| crystal | symmetry | case | lab value | theory | remark | result |
|---|---|---|---|---|---|---|
| orthorhombic ordered Ga0.75Al0.25Sb | No. 38 | +1.2% uniaxial strain parallel to [001] | - | DFT-LDA | - | energy difference ΔE with respect to the unstrained lattice 0.802 meV atom⁻¹; tension-positive uniaxial stress 0.775 GPa |
| CaMgPH | R-3m | -1% biaxial strain in the (11-20) plane | - | HSE06 hybrid DFT | without LO-TO splitting | ω_max(Γ) 1179 cm^-1 |
| tetragonal Ag2CuSiTe4 | No. 121 | +1% uniaxial strain parallel to [001] | - | r2SCAN meta-GGA | - | cell parameter a 5.911 Å; lattice parameter c 13.16 Å; calculated density 5.908 g/cc; mean nearest-neighbour distance 2.608 Å; min. Si–1NN distance 2.554 Å; maximum first-shell bond length around silicon 2.554 Å |
| 2H-SnS2 | P-3m1 | +1.6% biaxial strain in the (10-10) plane | unstrained SnS2 (P-3m1): smallest direct gap = 2.88 eV (optical measurement) | r2SCAN+D3(BJ) | - | theoretical minimum direct band gap 2.198 eV |
| tetragonal Ta2WSi2 | No. 127 | - | - | r2SCAN meta-GGA | - | cell parameter a 6.545 Å; lattice parameter c 3.536 Å; calculated density 13.20 g/cc; mean nearest-neighbour distance 2.506 Å |
| tetragonal Sc4MgAg | No. 123 | - | - | HSE06 hybrid DFT | - | electronic DOS in a window of about ±0.2 eV centered on the Fermi energy 1.112 states/eV per atom |
| CaZnSi2 | R-3m | - | - | DFT-LDA | - | formation energy -0.19 eV per atom |
| full-Heusler LiIrGa2 | - | - | - | r2SCAN meta-GGA | - | formation energy -0.53 eV per atom |
| Cu2ZnSnSe4 | I-42m | - | thermal conductivity = 3.2 W/(m K) (stannite, 298 K) | DFT (PBEsol) | - | Tr(κL)/3 at 300 K 7.951 W/m-K; κL (⊥ c, 300 K) 8.202 W/m-K; κph ∥ c at 300 K 7.450 W/m-K; orientation-averaged phonon thermal conductivity at 300 K for isotopically pure material 8.073 W/m-K |
| monoclinic HfZrTi2N2 | No. 6 | - | - | TM | - | electronic DOS in a window of about ±0.2 eV centered on the Fermi energy 0.463 states/eV per atom |
| monoclinic CuCdInS3 | No. 8 | - | - | r2SCAN meta-GGA | - | G_VRH 22.35 GPa; Hill-averaged Young's modulus 60.40 GPa; Hill-averaged Poisson ratio 0.351; polycrystalline longitudinal elastic wave velocity vl 4.534 km s⁻¹; polycrystalline shear wave velocity 2.170 km s⁻¹ |
| tetragonal InZr2Ti | No. 123 | - | - | HSE06 hybrid DFT | - | theoretical Eg 0.00 eV |